ordered Hf₀.₅Ti₀.₅O₂ (space group P4̄m2, no. 115) by PBEsol → formation energy -3.3 eV/atom; vs experiment: HfTiO4 (orthorhombic alpha-PbO2 type, disordered, Pbcn): formation enthalpy -2034 kJ/mol (powder, 298 K, oxide-melt solution calorimetry with tabulated oxide enthalpies)
CsKNiF6 (space group F-43m), on the lattice of CsRbNiF6 by PBEsol (remark: without LO-TO splitting) → highest zone-center phonon frequency 631 cm-1
ordered Hf₀.₅Zr₀.₅Br₁.₅Cl₁.₅ (space group P31m, no. 157), at 1 gigapascals by PBE+D3(BJ) → lattice constant a 6.415 Å, lattice constant c 6.032 Å, density 4.756 g/cm³, mean distance to the nearest neighbour 2.569 Å, shortest distance from Hf to its first shell of neighbours 2.510 Å, longest distance from Hf to its first shell of neighbours 3.057 Å
Ta₃WC₄ (space group P1̄, no. 2), ordered, space group C2/m, 42% unlike pairs by PBE → density of states within about 0.4 eV of the Fermi level 0.326 states/eV per atom